Cs2CrClBr5 (I4mm, #107) (+1.2% biaxial strain in the (001) plane) was studied in SOGGA, where its mean atomic volume equals 31.4 Å³/atom.
Hf3NbC2Si2 (P3m1, #156) (+4.5% uniaxial strain along [1-100]) was studied in DFT (r2SCAN), where its mean atomic volume equals 15.3 Å³/atom.
Within MACE-MPA-0 (machine-learned potential), MoFe3B4 (P-1, #2) is found to have a mean atomic volume of 8.6 Å³/atom.
Within PET-OMat-S (machine-learned potential), Cs2AgCoCl6 (P-3m1, #164) is found to have a mean atomic volume of 31.2 Å³/atom.
Sc3Al (Pm-3m, #221) was studied in SevenNet-0 (machine-learned potential), where its mean atomic volume equals 21.7 Å³/atom.
Within hybrid DFT (HSE06), indium arsenide (InAs) (P63/mmc, #194) is found to have a mean atomic volume of 23.1 Å³/atom. Measurements on InAs (F-43m) find a volume of 27.79 Å³/atom (diffraction).
Within DFT-PBEsol, Hf6C2B (P-31m) (P-31m order with 33% unlike pairs) is found to have a mean atomic volume of 16.5 Å³/atom.
Within optPBE-vdW, PbSn2Se3 (Immm) (+1.5% biaxial strain in the (001) plane) is found to have a mean atomic volume of 29.6 Å³/atom.
Within DFT (r2SCAN), Y2Hf2Rh3 (R-3m, #166) is found to have a mean atomic volume of 21.1 Å³/atom.
CrRhNi2 (F222, #22) was studied in DFT (r2SCAN) (remark: doubtful), where its mean atomic volume equals 11.9 Å³/atom.
TaSi3C4 (Amm2, #38) was studied in DFT-PBEsol, where its mean atomic volume equals 11.3 Å³/atom.
Mo3Ru4Zn (R-3m, #166) was studied in N12, where its mean atomic volume equals 14.3 Å³/atom.